| Formula | Space group | Case | Method | Remark | Highest-frequency Γ mode without LO–TO splitting [cm^-1] | measured |
|---|---|---|---|---|---|---|
| GaIn2N6Sc3 | P2/m | - | GGA-PBEsol | without LO-TO splitting | 616 | - |
| Cd2MnS3 | P63mc | (11-20) biaxial strain, ε = +2% | r²SCAN | not the ground state; without LO-TO splitting | 317 | - |
| calcium cyanamide (CaCN2) | P63/mmc | - | GGA-PBEsol | without LO-TO splitting | 2217 | CaCN2 (R-3m): highest zone-centre phonon = 2031 cm⁻¹ (powder, IR absorption) |
| delafossite CoO2Pt | - | - | GGA-PBEsol | without LO-TO splitting | 710 | highest zone-centre phonon = 728 cm⁻¹ (delafossite, A1g, highest of Raman-active modes only, Raman scattering) |
| Al2In4P3Sb3 | P3m1 | uniaxial strain ε = +0.8% along [11-20] | GGA-PBEsol | without LO-TO splitting | 419 | - |
| CrCu2S4 | P-42m | (001) biaxial strain, ε = -2% | rVV10 | without LO-TO splitting | 460 | - |
| NiRu5 | P4/mmm | keeping the Fe5Ni lattice | GGA-PBEsol | without LO-TO splitting | 337 | - |
| As3Be2PSn2 | C2 | biaxially strained by +3% in the (001) plane, cell otherwise fixed | PET-OMAD-S (machine-learned potential) | without LO-TO splitting | 499 | - |
| ZrPdGe | P-62m | - | GGA-PBEsol | without LO-TO splitting | 246 | - |
| tetragonal tungsten trioxide | P4/nmm | sheared by +1.5% between the [001] and [110] axes | GGA-PBEsol | without LO-TO splitting | 1034 | - |
| CsYCdCl6 | P312 | - | PBE0-1/3 | without LO-TO splitting | 261 | - |
| Cl2I4Rb2Sn | C2/m | - | HSE | without LO-TO splitting | 276 | - |
| Cr2Tl | I4/mmm | - | HSE | without LO-TO splitting | 374 | - |
| 3R-NbSe2 | R3m | +1% biaxial strain in the (0001) plane | optB88-vdW | without LO-TO splitting | 263 | - |
| Ca2HgSSe2 | Cmc21 | - | r²SCAN | without LO-TO splitting | 283 | - |
| Cu2Ga2STe3 | C2 | (001) biaxial strain, ε = +1% | HSE | without LO-TO splitting | 303 | - |
| AlN2Sc | R-3m | uniaxial strain ε = -2.4% along [11-20] | GGA-PBEsol | without LO-TO splitting | 695 | - |
| GeKMg3P4Rb | P2 | uniaxial strain ε = -2.4% along [001] | r²SCAN | without LO-TO splitting | 382 | - |
| MgO | P42/mnm | -0.5% uniaxial strain along [110] | GGA-PBEsol | without LO-TO splitting | 608 | unstrained MgO (rocksalt, Fm-3m): highest zone-centre phonon = 396 cm⁻¹ (single crystal, 300 K, infrared spectroscopic ellipsometry) |
| GaIn2LaO6 | R-3 | - | GGA-PBEsol | without LO-TO splitting | 579 | - |
| Li3Pb | Fm-3m | P = 3 GPa | LDA | without LO-TO splitting | 391 | - |
| LaZn | Pm-3m | keeping the LuZn lattice | GGA-PBEsol | without LO-TO splitting | 176 | - |
| L12 Pt3Zr | - | (001) biaxial strain, ε = -1.5% | HSE | without LO-TO splitting | 183 | - |
| ICl3 | P-1 | - | rVV10 | without LO-TO splitting | 313 | - |
| Hg3Ni2Zr | P6/mmm | - | GGA-PBEsol | without LO-TO splitting | 268 | - |
| GeSi4 | C2/m | - | GGA-PBEsol | without LO-TO splitting | 496 | - |
| AlIn5N3P3 | P3m1 | sheared by +5.4% between the [0001] and [1-100] axes | GGA-PBEsol | without LO-TO splitting | 675 | - |
| Si3Sn5 | Cm | - | HSE | without LO-TO splitting | 354 | - |
| AuBaBiSr | F-43m | - | GGA-PBEsol | without LO-TO splitting | 102 | - |
| InPd3 | Pm-3m | - | optB86b-vdW | without LO-TO splitting | 199 | - |
| SrS3 | Aea2 | - | PET-OMat-S+D3(BJ) (machine-learned potential) | without LO-TO splitting | 465 | - |
| Al3CdGe2Y3 | P-62m | - | GGA-PBEsol | without LO-TO splitting | 263 | - |